{"formula": "AlInTe4Zn", "sg": "I-4, No. 82", "case": "(101) slab", "xc": "r²SCAN", "remark": "may be polar", "specific surface energy [J/m2]": 0.35}
{"formula": "Ca2P2Se6", "sg": "P21/c, No. 14", "xc": "r2SCAN+rVV10", "shear modulus of elasticity [GPa]": 20, "Young's modulus E [GPa]": 50}
{"formula": "SnW3", "sg": "Pm-3n, No. 223", "xc": "r²SCAN", "root mean square Fermi velocity [10⁵ m/s]": 6.08}
{"formula": "BaLaO", "sg": "P4/nmm, No. 129", "xc": "r²SCAN", "ΔE_f [eV/atom]": -2.02}
{"formula": "Fe4K2O7", "sg": "P-31m, No. 162", "xc": "Boltzmann equation in the hybrid HSE06", "remark": "without scattering by spins", "κ_ph anisotropy ratio (max/min, 300 K, HSE06-BTE)": 1.29, "smallest principal value of the HSE06 BTE lattice thermal conductivity tensor at 300 K [W/(m K)]": 2.98, "average lattice thermal conductivity at 300 K (HSE06) [W/(m K)]": 3.57}
{"formula": "hexagonal La2O3", "sg": "P-3m1", "xc": "HSE", "κ_ph(300 K) along a from HSE06 Boltzmann transport calculations [W/(m K)]": 3.44, "b-axis lattice thermal conductivity at 300 K (HSE06, phonon BTE) [W/(m K)]": 3.44, "HSE06 κ_ph(300 K) along the crystallographic c axis from the Peierls–Boltzmann equation [W/(m K)]": 3.26, "Λ at κ_cum/κ_L = 0.5 (HSE06 phonon BTE, 300 K) [nm]": 9.3, "average lattice thermal conductivity without isotope scattering at 300 K from the Boltzmann transport equation using HSE06 [W/(m K)]": 3.38, "fraction of the scattering of heat-carrying phonons arising from four-phonon (4ph) processes in an HSE06 Boltzmann transport calculation at 300 K [%]": 20.3}
{"formula": "GeSbTi", "sg": "P4/nmm, No. 129", "xc": "the RPA on formation and cohesion (on r2SCAN's orbitals)", "remark": "from hcp Ti", "RPA formation energy [eV/atom]": -0.46}
{"formula": "ordered Mg0.5Hg0.5Se0.5S0.5", "sg": "P3m1, No. 156", "xc": "r2SCAN+rVV10", "atomic volume [Å³/atom]": 25.8}
{"formula": "AlAsO4", "sg": "P3121", "measured": "bulk modulus 36 GPa (low-quartz type, single crystal, single-crystal X-ray diffraction in diamond-anvil cell)", "xc": "r²SCAN", "bulk modulus B_0 [GPa]": 34}
{"formula": "Ga3Mg3Zn", "sg": "C2/m, No. 12", "xc": "r²SCAN", "calculated density [g/cc]": 4.36, "formation energy with respect to competing phases [meV/atom]": 26, "cohesive energy [eV/atom]": 2.30, "electronic DOS g(E_F) [per eV per atom]": 0.28}
{"formula": "ordered TbSe0.5S0.5", "sg": "R3m, No. 160", "case": "(01-12) slab", "xc": "r²SCAN", "specific surface energy [J/m2]": 0.94}
{"formula": "Cd2InPd5", "sg": "I4/mmm, No. 139", "case": "(100) slab", "xc": "r2SCAN+rVV10", "specific surface energy [J/m2]": 1.59}
{"formula": "lithium dichromate (Li2Cr2O7)", "sg": "C2/c, No. 15", "xc": "r²SCAN", "ΔE_f [eV/atom]": -1.98}
{"formula": "Co4MnTa", "sg": "F-43m, No. 216", "xc": "r²SCAN", "ΔE_f [eV/atom]": -0.15}
{"formula": "C2HfNb2", "sg": "R-3m, No. 166", "case": "spin-orbit: if heavy", "xc": "the bands' velocities (r2SCAN, with PBEsol's spin-orbit correction)", "ħω_p (r2SCAN, incl. any SOC correction) [eV]": 3.61}
{"formula": "AlNi4Zr5", "sg": "P4/m, No. 83", "xc": "r2SCAN, from the Fermi surface", "mean free-carrier plasma frequency ω_pl [eV]": 2.65}
{"formula": "thorium monoselenide (ThSe)", "sg": "P4/nmm, No. 129", "measured": "ThSe (NaCl type, Fm-3m): density 10.18 g/cm³ (X-ray density, X-ray diffraction)", "xc": "r²SCAN", "calculated density [g/cc]": 9.81, "formation energy with respect to competing phases [meV/atom]": -58, "cohesive energy [eV/atom]": 5.96, "electronic DOS g(E_F) [per eV per atom]": 0.64}
{"formula": "Ca2P2Sr", "sg": "P-3m1, No. 164", "case": "(10-12) slab", "xc": "r²SCAN", "specific surface energy [J/m2]": 0.69}
{"formula": "InTe2Y", "sg": "R-3m, No. 166", "xc": "r²SCAN", "calculated density [g/cc]": 5.59, "formation energy with respect to competing phases [meV/atom]": 22, "cohesive energy [eV/atom]": 3.92}
{"formula": "Sr4BiAsO", "sg": "I4mm", "xc": "r2SCAN+rVV10", "r2SCAN-BTE phonon thermal conductivity at 300 K, maximised over all directions [W/(m K)]": 2.08}
{"formula": "Bi2FeO6", "sg": "C2/c", "xc": "r²SCAN", "maximum atomic magnetic moment μ_max [μB]": 1.25, "spontaneous magnetization [T]": 0.00, "FM stabilisation energy against the most favourable competing order [meV per magnetic atom]": -15}
{"formula": "GaSc4Zn3", "sg": "R-3m, No. 166", "xc": "r²SCAN", "intermediate-to-maximum principal plasma frequency ratio": 0.99, "solar absorptance of a flat surface [%]": 48, "visible light transmittance of a film 10 nm thick [%]": 25, "−ε_1/ε_2 at 633 nm": 0.00, "optical reflectance for 633 nm light [%]": 53, "polarised reflectance contrast ΔR at 633 nm [points]": 0}
{"formula": "BaOSr2", "sg": "Fd-3m, No. 227", "xc": "r²SCAN", "ΔE_f [eV/atom]": -1.36}
{"formula": "La4MgMo2O12", "sg": "P-1, No. 2", "xc": "Boltzmann equation in the hybrid HSE06", "wave-like tunneling fraction of κ_L at 300 K from the Boltzmann transport equation with HSE06 [%]": 21.43, "HSE06 average phonon linewidth-to-frequency ratio at 300 K [%]": 4.5}